DFT results

With DFT (r2SCAN), we obtain for Ru (P63/mmc) (in biaxial tension in (10-10), equal strains in the plane, free along its normal) a strain energy (at 0.8% biaxial strain) of 3.6 meV/atom, a strain energy (at 2% biaxial strain) of 22.2 meV/atom and a strain energy (at 4% biaxial strain) of 84.4 meV/atom. With DFT (LDA), we obtain for Ti-doped polar orthorhombic Hf$_{0.5}$Zr$_{0.5}$O$_2$ (Pca2₁) with Ti on 6.25% of cation sites ((111) film, biaxial strain ε = 0%, one quasi-random cation arrangement in a Hf$_{15}$Zr$_{15}$Ti$_2$O$_{64}$ cell) (remark: not checked against measurements) a mean static permittivity (at fixed strain) of 24.5, a static permittivity normal to the film (at fixed strain) of 24.5, a mean optical permittivity of 5.48, a static permittivity along the long axis a (at fixed strain) of 21.6, a static permittivity along b (at fixed strain) of 27.3 and a static permittivity along the polar axis c (at fixed strain) of 24.7. Calculations on cyclo[CH(CH2CH3)CH2CH2CH2CH2] adsorbed on Ni-terminated δ-Ni2Si(100) (axes b < a < c) with detailed balance with unit sticking on r²SCAN+rVV10//rev-vdW-DF2 (remark: the same calculation in rev-vdW-DF2 missed its lab check on binding energies) yield a log10 of the desorption rate constant in s⁻¹ (200 °C) of 6.0, a log10 of the desorption rate constant in s⁻¹ (300 °C) of 7.9 and a log10 of the desorption rate constant in s⁻¹ (400 °C) of 9.2. With transition-state theory on ωB97M(2)//PBE0-D3(BJ), we obtain for the gas-phase reaction SbH2(OiPr) → SbH + iPrOH (remark: not checked against measurements; the products need a change of spin) a log10 of the high-pressure rate constant in s⁻¹ (200 °C) of -8.1, a log10 of the high-pressure rate constant in s⁻¹ (300 °C) of -4.4 and a log10 of the high-pressure rate constant in s⁻¹ (400 °C) of -1.7. Calculations on Ag_3 cluster on α-cristobalite SiO$_2$(101) with 4.9 single silanols per nm² (adsorbed without reacting with the surface) with r²SCAN+rVV10 (remark: this method missed its lab check; may include a change of the surface itself) yield an energy of the heaped or upright form less the flat-lying form of -0.02 eV. With RPBE on rescaled PBEsol geometries, we obtain for the (100) facet (Al termination) of AlRu (Pm$\bar{3}$m) (unreconstructed surface) (remark: not checked against measurements) a surface energy (chemical potentials midway between the pure elements' limits) of 1.14 J/m². Calculations on an O atom (bonded to 1 In, 2 Ga and 1 Zn; 3.50 Å from the defect) at an O vacancy holding one H (charge +1; as H on metal; the missing O was bonded to 2 In and 1 Zn; nearest metals In at 2.0 Å, In at 2.1 Å, Zn at 2.2 Å, Zn at 3.1 Å and Ga at 3.2 Å) in InGaZnO$_4$ (amorphous, low density, 5.24 g/cm³) with LAK on r²SCAN geometries (remark: such values missed their lab check; a learned potential made the glass) yield a quadrupole coupling C_Q of ¹⁷O of 4.23 MHz. Calculations on interstitial H near the interface of HfO2/SiO2 on Si0.75Ge0.25(001) strained to Si (0.4 Å into the Si0.75Ge0.25 from interface 4, the lower (001) face of Si0.75Ge0.25 against SiO2, bonded to 2 Si at charge +1, bonded to 1 Si at charge -1, Fermi level at the VBM of Si0.75Ge0.25, against H2 molecules) with DFT (r2SCAN) (remark: one site in one model; not checked against measurements) yield a formation energy (charge +1) of 0.80 eV, a formation energy (charge 0) of 1.24 eV and a formation energy (charge -1) of 1.19 eV. With LAK on r²SCAN geometries, we obtain for an O atom (neighbours Ga at 1.84 Å (which has 3 O), Ga at 1.91 Å (4 O), In at 2.27 Å (6 O); 2.16 Å from the defect) at an O vacancy (charge +1; the missing O was bonded to 1 In and 2 Ga; nearest metals Ga at 1.7 Å, Ga at 2.2 Å, In at 2.2 Å, In at 3.2 Å and Ga at 3.2 Å) in indium gallium oxide (amorphous, 3 In per 1 Ga) (remark: a learned potential made the glass; this form is never the stable one in HSE06) a net s spin on the atom (in its PAW sphere) of 0.006 electrons and a net p spin on the atom (in its PAW sphere) of 0.068 electrons. Calculations on a substrate-free layer, 3.01 nm thick, parallel to the (100) plane of W (Im$\bar{3}$m) (thickness 19 ML, temperature 300 K, current direction [011]) with DFT (r2SCAN) (remark: not checked against measurements) yield a ballistic conductance per width of 25.8 G₀/nm, a ballistic conductance per cross-sectional area of 0.664 ×10¹⁵ S/m², a ratio to the bulk's ballistic conductance per area of 0.839 and a ratio to the bulk's conductivity (at the same constant relaxation time) of 0.430. Calculations on the aqueous conversion of [Zr(NH2O)(OH)3(H2O)2] (distorted pentagonal bipyramidal, singlet, ligand bound by 1 O on N and 1 amine N) to [Zr(NH2OH)(OH)4] (trigonal bipyramidal, singlet, ligand bound by 1 O on N, protonated at amine N) (balanced by liquid water; ligand, in any protonation state: hydroxylamine) with LC-ωPBE-D3(BJ)/SMD//B3LYP-D4 with no outer waters (remark: not checked against measurements) yield a standard Gibbs energy change at 25 °C of -3.0 kJ/mol. Calculations on a free-standing (100) film of 8 cation layers cut from tetragonal (P42/nmc) ZrO2 (indexed on a 3.6 × 3.6 × 5.2 Å cell, with 2 H2O taken up on each face per 37 Å² cell) with r²SCAN on r²SCAN+rVV10 geometries (remark: the same calculation in r2SCAN+rVV10 missed its lab check) yield a surface energy (mean of both faces, relative to the crystal and free H2O at 0 K) of 0.18 J/m². With LAK on r²SCAN geometries, we obtain for a Ga atom (neighbours O at 1.88, 1.89, 1.94, 1.95 and 1.99 Å; nearest metal Ga at 2.90 Å; 2.34 Å from the defect) at interstitial H (charge 0; as H on metal; nearest metals Ga at 1.8 Å, Ga at 2.3 Å, Ga at 2.7 Å, Ga at 3.0 Å and Ga at 3.0 Å) in a-Ga$_2$O$_3$ (remark: a learned potential made the glass; the isotropic part lacks core polarization; this form is never the stable one in HSE06) an isotropic ⁶⁹Ga hyperfine coupling of -34.9 MHz, a principal ⁶⁹Ga hyperfine value (smallest in size) of -29.4 MHz, a principal ⁶⁹Ga hyperfine value (middle in size) of -37.4 MHz and a principal ⁶⁹Ga hyperfine value (largest in size) of -38.0 MHz. Calculations on an In atom (bonded to 6 O; to 5 O without the defect; 3.02 Å from the defect) at an O vacancy (charge +2; the missing O was bonded to 2 In and 1 Zn; nearest metals In at 1.9 Å, Zn at 2.0 Å, In at 2.2 Å, In at 3.0 Å and In at 3.2 Å) in amorphous In-Zn oxide (In:Zn = 5:1) with DFT (r2SCAN) (remark: such values missed their lab check, which had only other elements; a learned potential made the glass; the structure isn't a minimum in HSE06; the sign means little, as η is near 1) yield a quadrupole coupling C_Q of ¹¹⁵In of -213 MHz and a field-gradient asymmetry η of 0.99. With r²SCAN + Boltzmann transport with a constant mean free path, we obtain for trigonal BaSi$_2$ (P$\bar{3}$m1) (crystal structure from r2SCAN) (remark: this method missed its lab check; the bands' parts of the mean Hall coefficient nearly cancel, so unequal scattering could change even its sign) an apparent carrier density from the size of the mean Hall coefficient at 295 K of 5.26 ×10²² cm⁻³ and a Hall mobility at 295 K per nm of mean free path of 0.423 cm²/(V s). Calculations on NNb$_2$ (P$\bar{3}$1m) with DFT (r2SCAN) yield an energy of formation of -1.06 eV per atom. In experiments on it, the formation enthalpy is -255.6 kJ/mol (298.15 K, combustion bomb calorimetry).